Calculated properties

Within r²SCAN+rVV10, a LaPd2Sb2(100) slab (P4/nmm) (9.3 Å thick layer) is found to have an E_vac − EF of 4.26 eV.
Within PBE, a RuGe(110) slab (Pm-3m) (12.9 Å thick layer) is found to have an E_vac − EF of 4.77 eV.
a fluorite-type Al2Cu(110) slab (10.1 Å thick layer) was studied in PBEsol, where its E_vac − EF equals 4.58 eV.
Within PBE, a half-Heusler ZrPtSn(110) slab (9.1 Å thick layer) is found to have an E_vac − EF of 4.02 eV.
Within PBE+D3(BJ), a two-dimensional structure of 2H-TaS2 (number of layers: 3) is found to have an E_vac − EF of 5.93 eV. When TaS2 (P63/mmc) is measured, the work function is 5.6 eV.
a Zr3Ga2(100) slab (P4/mbm) (7.3 Å thick layer) was studied in PBEsol, where its E_vac − EF equals 3.78 eV.
Within PBE, a NaCl-type YBi(001) slab (12.7 Å thick layer) is found to have an E_vac − EF of 4.00 eV.
Within PBEsol, an InGaTe2(11-20) slab (R-3m) (6.4 Å thick layer) is found to have an E_vac − EF of 4.41 eV.
A sheet of HfZrSe3Te (Pm) (1 layer) was studied in PBE, where its E_vac − EF equals 4.90 eV.
a Hf6C5(110) slab (C2/m) (4.7 Å thick layer) was studied in PBEsol, where its E_vac − EF equals 2.57 eV.
Within r2SCAN, an AgCoAl(100) slab (I4mm) (7.2 Å thick layer) is found to have an E_vac − EF of 3.96 eV.
an orthorhombic NiGe(001) slab (5.7 Å thick layer) was studied in PBEsol, where its E_vac − EF equals 4.38 eV.
Within r2SCAN, a CoNi2Si6(100) slab (I4/mmm) (7.6 Å thick layer) is found to have an E_vac − EF of 5.00 eV.
The (001) surface of CrSi (P213) (9.1 Å film) was studied in LDA (remark: doubtful), where its E_vac − EF equals 4.61 eV. In the lab, CrSi (P213) shows a work function of 3.47 eV (298 K).
A sheet of C2As2Te (P-3m1) (2 layers) was studied in PBEsol+D3(BJ), where its E_vac − EF equals 4.73 eV.
a PbSn(100) slab (Pmma) (11.9 Å thick layer) was studied in PBEsol, where its E_vac − EF equals 4.25 eV.
Within r²SCAN+rVV10, the (110) surface of NiCu2 (Fm-3m) (7.5 Å film) is found to have an E_vac − EF of 4.84 eV.
Within PBE, a two-dimensional structure of MnPS3 (C2/m) (number of layers: 2) (remark: not the ground state) is found to have an E_vac − EF of 5.17 eV. In the lab, MnPS3 (layered MPS3 structure, C2/m) shows a work function of 5.45 eV (few layers, 13 layers, (001) face, ARPES secondary electron cutoff).
A two-dimensional structure of Zr4S4Te3Se was studied in revPBE, where its E_vac − EF equals 4.90 eV.
Within PBE, an Au(111) slab (Fm-3m) (14.4 Å thick layer) is found to have an E_vac − EF of 5.19 eV. Experimentally, the (111) surface of Au (Fm-3m) has a work function of 5.3 eV (single crystal, (111) face).
a delta′-Ti2N(110) slab (I41/amd) (4.4 Å thick layer) was studied in PBE, where its E_vac − EF equals 3.25 eV.
Within PBEsol, an AuCu3-type YSn3(111) slab (8.0 Å thick layer) is found to have an E_vac − EF of 4.07 eV.
Within PBE, the (0001) surface of hcp Ru (P63/mmc) (10.7 Å film) is found to have an E_vac − EF of 4.93 eV. As measured, it has a work function of 5.52 eV (single crystal, (0001) face, photoemission).
Within PBEsol, a Sc3Pb(100) slab (I4/mmm) (6.5 Å thick layer) is found to have an E_vac − EF of 3.50 eV.